Computed values

crystal	space group	system	measured	method	remark	result
CeAu₄Si₂	Cmmm	-	-	DFT-PBE	-	net spin moment 0.10 Bohr magnetons per atom
Ba₂LaNbS₆	C2/m	(001) in-plane biaxial strain of +1.6%	-	DFT-PBE	-	maximum distance from S to its first-shell neighbors 2.472 angstrom; lattice strain Δd/d0 of the (001) planes -1.849 %
TiO2	P42/nmc	on the lattice of HfO2	unstrained TiO2 (anatase, I41/amd): smallest direct gap = 3.5 eV	DFT-HSE06	-	computed lowest direct bandgap 3.594 eV
Hf₅VC₄	P3̄m1	-	-	WC	doubtful: the k-mesh, or the interpolation on it, may be too coarse	D(E) averaged from about 0.2 eV below to about 0.2 eV above EF 0.334 states/eV per atom
Ge₅Si₃	Cm	-	-	DFT-PBE	-	unit-cell parameter a 14.83 angstrom; b-axis lattice constant 3.980 angstrom; lattice parameter c 6.884 angstrom; ρ 4.128 g/cm^3; ⟨dNN⟩ 2.419 angstrom; β angle of the conventional unit cell 117.6 degrees
Zr₃TiO₈	P4̄3m	-	-	DFT-PBEsol	-	lowest zone-center optical phonon frequency (negative if imaginary) 143.0 1/cm; mean high-frequency relative permittivity 5.862; static refractive index n(0) averaged over directions 2.421; birefringence n∥ − n⊥ relative to the optic axis 0.000
BiSbSeTe₂	Cm	-	-	PBE+D3(BJ)	-	ρ 7.184 g/cm^3; ⟨dNN⟩ 3.016 angstrom
Ag₃Sn	P6̄m2	under 7.5 GPa pressure	-	WC	-	D(E) averaged from about 0.2 eV below to about 0.2 eV above EF 0.259 states/eV per atom; average vF 12.41 10⁵ m/s
GeSnO₄	P2₁/c	(001) in-plane biaxial strain of -0.8%	-	DFT-PBE	-	mean atomic volume 11.0 Å^3/atom
Ag₉InSn₂	P2	-	-	SCAN	-	mean atomic volume 18.5 Å^3/atom
Li2C3	C2/m	on the lattice of Li2N3	-	PBE+D3(BJ)	-	⟨dNN⟩ 1.663 angstrom; avg. NN distance at the C site (2 neighbors) 1.441 angstrom
niobium phosphide (NbP)	P6̄m2	-	-	DFT-PBE	-	mean atomic volume 16.2 Å^3/atom
Na₂PtC₂	P3̄m1	-	-	DFT-r2SCAN	-	mean atomic volume 18.1 Å^3/atom
CdHgTe₂	P3m1	under 1 GPa pressure	-	DFT-HSE06	-	computed band gap 0.52 eV
TaNbAs₂P₂	Cm	under uniaxial strain of +1% in the [001] direction	-	SevenNet-0 (machine-learned potential)	-	mean atomic volume 17.5 Å^3/atom
HZO (HfZrO₄)	Cmmm	-	-	DFT-PBE	doubtful	electron band mass 0.89 m0
TaSbO₅	I4mm	under 3 GPa pressure	-	DFT-PBEsol	-	unit-cell parameter a 5.284 angstrom; lattice parameter c 9.091 angstrom; ρ 5.008 g/cm^3; ⟨dNN⟩ 1.889 angstrom; shortest Ta–neighbor distance in the first coordination shell 1.840 angstrom; maximum distance from Ta to its first-shell neighbors 1.912 angstrom
cubic boron phosphide	-	-	BP (F-43m): smallest direct gap = 4.25 eV (film, photo- and electroreflectance)	GW (G0W0 from PBE)	-	computed lowest direct bandgap 4.333 eV
CoCuGeSi	Pm	under uniaxial strain of +0.8% in the [010] direction	-	MACE-MPA-0 (machine-learned potential)	-	mean atomic volume 13.3 Å^3/atom
rock-salt TiN	Fm-3m	-	bulk modulus = 292 GPa	BLYP	-	incompressibility 261 GPa
PbCdS2	P3m1	-	-	PBE0@PBE	-	computed band gap 2.55 eV
Hf₂CoPt₃Si₄	C222	-	-	PW91	doubtful: the smearing may have much effect on the result	net spin moment 0.07 Bohr magnetons per atom
HfZrN₂	P3̄m1	-	-	DFT-PBE	-	D(E) averaged from about 0.4 eV below to about 0.4 eV above EF 0.311 states/eV per atom
HfTiSn₂S₈	C2/m	-	-	DFT-r2SCAN	-	unit-cell parameter a 12.48 angstrom; b-axis lattice constant 7.337 angstrom; lattice parameter c 7.141 angstrom; ρ 4.388 g/cm^3; ⟨dNN⟩ 2.498 angstrom; β angle of the conventional unit cell 123.5 degrees